DFT results

PtGe2 (Pnnm) by r2SCAN, at 300 K with vibrations → vibrationally corrected r²SCAN volume at room temperature 17.97 Å³/atom; vs lab value: volume 17.39 Å³/atom (diffraction)
Ta4Co3 (P6/mmm) by r2SCAN+rVV10 → average formation energy E_f for a vacancy set 2.51 eV
Ir2TaGa (P4/mmm), (103) slab by r2SCAN meta-GGA → workfunction 4.84 eV
Bi4Ir6O19 (I23) by r2SCAN meta-GGA (remark: the magnetic order is undecided) → largest site-resolved magnetic moment 0.48 μ_B, magnetization 0.05 T, magnitude of the spin polarisation P at the Fermi energy 9 %, E(lowest non-FM order) − E(FM) -10 meV per magnetic atom
V6O13 (Cm), (001) surface by r2SCAN+U → surface formation energy 0.44 J/m^2
Ag2In2Te3S (C2) by HSE06 hybrid DFT → calculated E_gap 1.02 eV
LiNO2·H2O (P2_1/c) by the Bethe-Salpeter equation (on r2SCAN's bands) → S1 exciton binding energy (BSE) 4.366 eV, splitting between the lowest singlet and the first non-dark singlet 3 meV, E(S1) − E(T1) 1022.0 meV
CsSmSiS4 (P2_12_12_1) by G0W0 from r2SCAN, before the exciton (remark: 4f levels left out) → calculated G0W0 band gap without excitonic effects 4.76 eV